Ir2O2F3 (C2/c), (001) surface plane, thickness t = 13.6 Å by hybrid DFT (HSE06) (remark: doubtful: it includes the strain energy of another functional's geometry) -> surface energy σ 1.60 J/m2
Sn2InSbTe5 (P21) by hybrid DFT (HSE06) -> conduction-band effective mass 0.36 mₑ
KReO4 (C2/c), point defect Cs_{K}, 1/4 substitution by DFT (r2SCAN) -> lattice parameter a 8.267 Å, b-axis lattice constant 12.79 Å, lattice constant c 5.843 Å, avg. dopant–NN distance (8 neighbors) 2.995 Å, volume change per atom 7.183 %
Mg3Y4Bi (R-3m), (11-20) surface, 13.3 Å film by DFT (r2SCAN) -> surface energy σ 0.90 J/m2
Au3In4Sn2 (I-4m2) by DFT (PBEsol) -> E_form -0.23 eV atom⁻¹
Sc4AsTe3 (I4/mmm), (100) surface plane, thickness t = 14.2 Å by HSEsol (remark: doubtful: it includes the strain energy of another functional's geometry) -> surface energy σ 0.49 J/m2
CaTi2Ga4 (I4/mmm), (100) surface plane, thickness t = 10.2 Å by SCAN+rVV10 (remark: doubtful: it includes the strain energy of another functional's geometry) -> surface energy σ 1.73 J/m2
GaSiO3 (P-31m), (11-20) surface, 9.4 Å film by hybrid DFT (HSE06) -> calculated minimum direct energy gap 4.766 eV
tetragonal perovskite SrNbO3 (I4/mcm) by MACE-MPA-0 (machine-learned potential) -> volume per atom 13.4 A^3/atom; vs lab value: SrNbO3 (Pnma): volume 13.07 Å³/atom (diffraction)
Mn2Ga2Se5 (P-3m1), nanosheet, 2L by optB86b-vdW (remark: not the ground state) -> mean density of states in a window of roughly ±0.2 eV centred on EF 0.256 states/eV per atom, largest atomic spin magnetic moment 4.160 μ_B
CaSn2Sb (P4/mmm) by r²SCAN+SOC -> mean density of states in a window of roughly ±0.4 eV centred on EF 0.470 states/eV per atom
ScSCl (Pmmn), sheet, 2 layers by HSE06+D3 -> calculated bandgap energy 3.19 eV